We ran WC on GeInSb3Te7 (No. 156) and found that its mean density of states in a window of roughly ±0.4 eV centred on E_F is 0.208 states/eV per atom.
When SnPbO3 (No. 38) (biaxially strained by -3.6% in the (001) plane) is calculated with LDA, the conduction-band effective mass is 0.30 m₀.
We ran GGA-PBEsol on 4H-BaMnO3 (No. 194) (biaxially strained by -1.5% in the (11-20) plane) (remark: not the ground state) and found that its lattice parameter a is 5.567 angstrom, its lattice constant c is 9.046 angstrom, its density is 6.492 g/cc, its mean NN distance is 2.075 angstrom, its shortest Mn nearest-neighbour distance is 1.893 angstrom and its longest Mn bond length in the first coordination shell is 1.917 angstrom. As measured, unstrained BaMnO3 (4H hexagonal, P63/mmc) has a = 5.683, c = 9.356 Å (powder, X-ray diffraction). As measured, unstrained BaMnO3 (β, hexagonal, P63/mmc) has a density of 6.11 g/cm³ (X-ray density).
When xenotime YPO4 (I41/amd) (+6.75% shear strain between [100] and [001]) is calculated with LDA, the elastic strain energy is 13.03 meV atom⁻¹ and the shear stress is 5.348 GPa.
When vacancy-ordered double perovskite Cs2TiCl6 is calculated with MACE-MPA-0 (machine-learned potential), the V/N is 33.1 Å³/atom. Experimentally, it has a volume of 29.64 Å³/atom (diffraction).
When HfWO5 (I4mm) is calculated with GGA-PBE (remark: doubtful), the conduction-band effective mass is 0.43 m₀.
We ran GGA-PBE on Ca2InTaO6 (No. 123) and found that its heat of formation is -2.47 eV/atom.
When BeZn2S2Se (No. 156) is calculated with PET-OMAD-S (machine-learned potential), the bulk elastic modulus is 75 GPa.
When thenardite (Na2SO4) (No. 70) (biaxially strained by +1.5% in the (001) plane) is calculated with GGA-PBEsol (remark: doubtful), the direction-averaged hole mass m_h (harmonic mean) is 6.789 m₀.
We ran GGA-PBEsol on alpha-quartz SiO2 (No. 154) (uniaxial strain ε = +2.25% along [0001]) (remark: without LO-TO splitting) and found that its top zone-centre optical mode is 1147 cm^-1. Measurements on unstrained SiO2 (P3221) find a highest zone-centre phonon of 1157 cm⁻¹ (1.5 K, infrared reflectivity fit).
We ran GFN1-xTB (tight binding) on GaAlP2 (P3m1) (+1.2% biaxial strain in the (11-20) plane) and found that its elastic strain energy is 2.767 meV atom⁻¹ and its mean in-plane stress (negative in compression) is 1.670 GPa.
We ran rev-vdW-DF2 on ordered ReSe0.5Te1.5 (No. 156) and found that its heat of formation is 0.16 eV/atom.
When Ge2Sb2Te5 (No. 8) is calculated with GGA-PBE, the density is 5.875 g/cc, the mean NN distance is 2.848 angstrom, the lattice parameter a is 13.68 angstrom, the b is 6.121 angstrom, the lattice constant c is 9.654 angstrom and the angle between the a and c axes of the conventional cell is 134.1 degrees. In the lab, Ge2Sb2Te5 (phase not stated) shows a density of 6.15 g/cm³ (approximate).
When cubic perovskite BaTiO3 is calculated with GGA-PBE (remark: without LO-TO splitting), the top zone-centre optical mode is 453 cm^-1. When BaTiO3 (P4mm) is measured, the highest zone-centre phonon is 519 cm⁻¹ (polycrystal, Raman).
We ran GGA-PBEsol on W6PtAg (Pm-3) and found that its mean density of states in a window of roughly ±0.2 eV centred on E_F is 0.847 states/eV per atom.
We ran GGA-PBEsol on Li2IrO3 (C2/m) (+1% uniaxial strain along [001]) and found that its V/N is 12.8 Å³/atom.
We ran GGA-PBEsol on LaB3O6 (C2/c) (remark: doubtful) and found that its direction-averaged hole mass m_h (harmonic mean) is 2.176 m₀.
When ordered Ge0.5Si0.5O2 (No. 65) is calculated with SevenNet-l3i5 (machine-learned potential), the V/N is 8.8 Å³/atom.
When Ta4WZr2C7 (No. 8) is calculated with GGA-PBE, the mean density of states in a window of roughly ±0.4 eV centred on E_F is 0.298 states/eV per atom.
When Cu2Cr2V2O11 (No. 12) is calculated with PBE+U, the magnetic moment is 0.12 μ_B/atom.
When Rb2SnBrClI4 (No. 107) is calculated with GGA-PBE (remark: doubtful), the direction-averaged hole mass m_h (harmonic mean) is 0.945 m₀.
When AlGaO3 (R-3) (+1.5% biaxial strain in the (0001) plane) is calculated with GGA-PBEsol, the lattice parameter a is 4.960 angstrom, the lattice constant c is 13.14 angstrom, the density is 5.152 g/cc, the mean NN distance is 1.901 angstrom, the shortest Al nearest-neighbour distance is 1.894 angstrom and the longest Al bond length in the first coordination shell is 1.974 angstrom.
We ran Tersoff (force field) on ordered Si0.5Ge0.5 (No. 119) (uniaxial strain ε = +2% along [110]) (remark: without LO-TO splitting) and found that its top zone-centre optical mode is 504 cm^-1. Experimentally, Si0.5Ge0.5 (diamond-type random alloy, Fd-3m) has a highest zone-centre phonon of 490 cm⁻¹ (film, 300 K, Raman scattering).
We ran SevenNet-0 (machine-learned potential) on BaZrO3 (I4/mcm) (-1.5% uniaxial strain along [001]) (remark: doubtful) and found that its lowest Γ-point phonon frequency excluding acoustic modes (imaginary reported as negative) is -49.07 cm^-1.